Calculated properties

r²SCAN gives manganese silicide (Mn3Si) in P63/mmc, hexagonal (remark: not the ground state; doubtful) an energy of formation of -0.2 eV per atom. As measured, Mn3Si (Fm-3m) has a formation enthalpy of -103 kJ/mol, or -0.268 eV/atom (298 K).

SevenNet-0 (machine-learned potential) gives Zr2CO in Pmma a volume of 13 Å³ per atom.

rSCAN predicts that sodium lithium sulfide (NaLiS) in F-43m, cubic has a calculated band gap of 3.7 eV.

PBEsol gives scandium gallium aluminum nitride (ScGaAl2N4) in Cmmm, orthorhombic a mean electron mass of 0.52 electron masses.

r²SCAN predicts that SrNiTeO6 in P312, trigonal (+3.6% isotropic strain within the (0001) plane) has a lowest optical phonon at the zone centre (negative if imaginary) of 124.0 cm⁻¹, a mean electronic relative permittivity of 5.040 and a long-wavelength refractive index (mean over directions) of 2.245.

HISS predicts that Ge8Si7C in R3m, rhombohedral has a calculated band gap of 0.0 eV.

optB88-vdW gives L10 MnAl a net moment of 1.2 μB per atom.

r²SCAN predicts that aluminum sulfide (AlS) in P63/mmc, hexagonal has a calculated band gap of 2.0 eV.

r²SCAN predicts that cesium gold bismuth antimonide (Cs4Au2BiSb) in Amm2, orthorhombic has a lowest optical phonon at the zone centre (negative if imaginary) of 21.70 cm⁻¹, a mean electronic relative permittivity of 6.708 and a long-wavelength refractive index (mean over directions) of 2.590.

PBEsol gives TiTaNb6 in Amm2 a lowest optical phonon at the zone centre (negative if imaginary) of 102.6 cm⁻¹, an electron-phonon coupling constant λ of 1.379 and an electrons' mean free path at 300 K of 1.707 nm.

PBEsol predicts that scandium magnesium antimonide (ScMg2Sb) in P4/mmm, tetragonal has a density of 4.197 g/cm³, a mean distance to the nearest neighbour of 3.054 Å, a lattice constant a of 4.318 Å, a lattice constant c of 4.568 Å and a mean distance from the Mg site to its 12 nearest neighbours of 3.113 Å.

r²SCAN predicts that Sc3RhZn2 in P4/mmm (on the lattice of Y3RhZn2) has a calculated band gap of 0.0 eV.

PBEsol gives lanthanum vanadium oxide (LaVO4) in I41/a, tetragonal a volume of 13 Å³ per atom. Experiment gives LaVO4 (P21/c) a volume of 13.90 Å³/atom (293 K, diffraction).

PBEsol gives intermetallic LiNbOsSn in F-43m, cubic a volume of 16 Å³ per atom.

HSEsol+SOC gives AsTe2 in P-3m1 a density of states within about 0.2 eV of the Fermi level of 0.556 states/eV per atom and a mean Fermi velocity of 9.641 10⁵ m/s.

PBEsol gives Ba2LuPO6 in Fm-3m a calculated smallest direct gap of 4.537 eV.